{"formula": "LuLaLi2Te4", "sg": "P2/m", "xc": "DFT-r2SCAN", "remark": "without LO-TO splitting", "top optical phonon [cm-1]": 213}
{"formula": "Ti2NbAl5", "sg": "Pmm2", "xc": "DFT-HSE06", "remark": "without LO-TO splitting", "top optical phonon [cm-1]": 363}
{"formula": "CsSbI6", "sg": "R-3m", "xc": "DFT-PBEsol", "remark": "without LO-TO splitting", "top optical phonon [cm-1]": 135}
{"formula": "GaAl2Zr", "sg": "I4/mmm", "xc": "DFT-PBEsol", "remark": "without LO-TO splitting", "top optical phonon [cm-1]": 305}
{"formula": "Ca3AlO", "sg": "Pm-3m", "xc": "PET-OMAD-S (machine-learned potential)", "remark": "without LO-TO splitting", "top optical phonon [cm-1]": 279}
{"formula": "Pb3Sn3Si2", "sg": "P3m1", "case": "ε_biax = +1% in the (0001) plane, all other strains zero", "xc": "DFT-r2SCAN", "remark": "without LO-TO splitting", "top optical phonon [cm-1]": 401}
{"formula": "ZnBe2Se3", "sg": "Cc", "case": "biaxially strained by +3.6% in the (001) plane", "xc": "DFT-r2SCAN", "remark": "without LO-TO splitting", "top optical phonon [cm-1]": 511}
{"formula": "Sn6S5Se", "sg": "C2/m", "case": "on the lattice of Pb6S5Se", "xc": "SevenNet-l3i5 (machine-learned potential)", "remark": "doubtful: the cells may differ in a second way, such as a distortion that only some of them made, so their differences needn't come from the stated change; without LO-TO splitting", "top optical phonon [cm-1]": 203}
{"formula": "VTl3Se4", "sg": "I-43m", "case": "ε_biax = +4.5% in the (111) plane, all other strains zero", "xc": "DFT-PBEsol", "remark": "without LO-TO splitting", "top optical phonon [cm-1]": 367, "measured": "unstrained VTl3Se4 (I-43m): highest zone-centre phonon 365.9 cm⁻¹ (300 K, Raman)"}
{"formula": "GaRb3P2O8", "sg": "C2/m", "xc": "DFT-PBEsol", "remark": "without LO-TO splitting", "top optical phonon [cm-1]": 1089}
{"formula": "BaAu2O4", "sg": "I41/a", "case": "+2.4% uniaxial strain along [001], other dimensions held", "xc": "DFT-r2SCAN", "remark": "without LO-TO splitting", "top optical phonon [cm-1]": 599}
{"formula": "HgMoO4 (mercuric molybdate)", "sg": "C2/c", "case": "ε_biax = +2.4% in the (100) plane, all other strains zero", "xc": "DFT-PBEsol", "remark": "without LO-TO splitting", "top optical phonon [cm-1]": 915}